DFT results

Ti3RhCo5Ir3 [P2/m] | PBEsol | transverse wave speed cT in a polycrystalline solid 3.350 km s⁻¹ | Debye temperature (elastic) 480.2 K
VMn2S4 [#12], (001) facet, 5.2 Å film | PBEsol | nearest-neighbor distance averaged over all atoms 2.150 angstrom | vertical distance between the film's topmost and bottommost nuclei 4.381 angstrom | shortest interatomic distance d_min 2.107 angstrom
epsilon-In2S3, (11-20) facet, 6.6 Å film | r2SCAN | surface energy γ 0.51 J/m2
chalcopyrite SnZnAs2, substitutional magnesium on the zinc site, 1 in 8 | PET-OMAD-S+D3(BJ) (machine-learned potential) | substitution energy -0.41 eV
Ni5FeP [#123], neutral nickel vacancy (11-fold site), 28-atom cell | PBEsol | average nearest-neighbor outward relaxation at the defect site -0.024 angstrom | maximum host-atom displacement Δr_max 0.050 angstrom
Y4Se5Te [#12], neutral selenium vacancy (site 2 of 3), 30-atom cell | r2SCAN | average nearest-neighbor outward relaxation at the defect site 0.394 angstrom | maximum host-atom displacement Δr_max 0.425 angstrom
NiAs-type BaO, (11-20) facet, 11.2 Å film | r2SCAN | surface energy γ 0.66 J/m2
CuCaO2 [#123], substitutional silver on the calcium site, 1 in 8 | LDA | near-Fermi-level density of states (DOS, window half-width ≈ 0.4 eV) 0.380 states/eV per atom
Zr5Se5O3 [#8] | vdW-DF-cx | near-Fermi-level density of states (DOS, window half-width ≈ 0.4 eV) 0.317 states/eV per atom
Ti4N3 [#139] | PBEsol | near-Fermi-level density of states (DOS, window half-width ≈ 0.4 eV) 0.527 states/eV per atom | VRH shear modulus G 132.1 GPa | VRH Young's modulus 336.8 GPa | elastic tensor component C11 427.7 GPa | elastic tensor component C12 201.9 GPa | elastic tensor component C13 132.7 GPa
InAg2Sr2 [#15], (100) facet, 15.4 Å film | r2SCAN | work function 2.40 eV
NbHf4C2N3 [#107], (110) facet, 9.0 Å film | HSE06 | near-Fermi-level density of states (DOS, window half-width ≈ 0.2 eV) 0.218 states/eV per atom
Cu2Au6Ag2Mn [#12] | vdW-DF2 | total magnetic moment per atom 0.36 Bohr magnetons per atom
HfNiGe [Pnma] | HSE12s | near-Fermi-level density of states (DOS, window half-width ≈ 0.4 eV) 0.200 states/eV per atom
RhBaGe3 [#107], (100) facet, 6.8 Å film | PBEsol | near-Fermi-level density of states (DOS, window half-width ≈ 0.2 eV) 0.501 states/eV per atom
HfBi2SrSO5 [#1] | PBEsol | volume 17.4 Å^3/atom
Ta2NbW5 [Pmm2], neutral W-on-Nb antisite, 32-atom cell | r2SCAN | average nearest-neighbor outward relaxation at the defect site -0.010 angstrom | maximum host-atom displacement Δr_max 0.024 angstrom
B2 GaCo [#221], substitutional rhodium on the gallium site, 1 in 16 | MS-PBEl (remark: doubtful: it includes the strain energy of another functional's geometry) | substitution energy 1.40 eV
Ni4Cr [#87], (001) facet, 3.4 Å film | PBEsol | near-Fermi-level density of states (DOS, window half-width ≈ 0.2 eV) 1.590 states/eV per atom | spin polarisation near the Fermi level 47.14 % | highest spin moment of any atom 2.887 Bohr magnetons
Pd2Ca3 [#127], (101) facet, 14.5 Å film | r2SCAN | calculated band gap 0.00 eV
Rh7Ru5 [#10], substitutional palladium on the rhodium site (next to 5 Rh and 7 Ru), 1 in 14 | PBEsol | substitution energy 0.36 eV
Nb2TiSi2 [#127], (101) facet, 9.2 Å film | r2SCAN | work function 3.79 eV
h-BN | rev-vdW-DF2 | volume 8.9 Å^3/atom [experiment: volume = 9.04 Å³/atom (diffraction)]
TiNbWN3 [P3m1], neutral Nb-on-Ti antisite, 24-atom cell | PBEsol | near-Fermi-level density of states (DOS, window half-width ≈ 0.4 eV) 0.211 states/eV per atom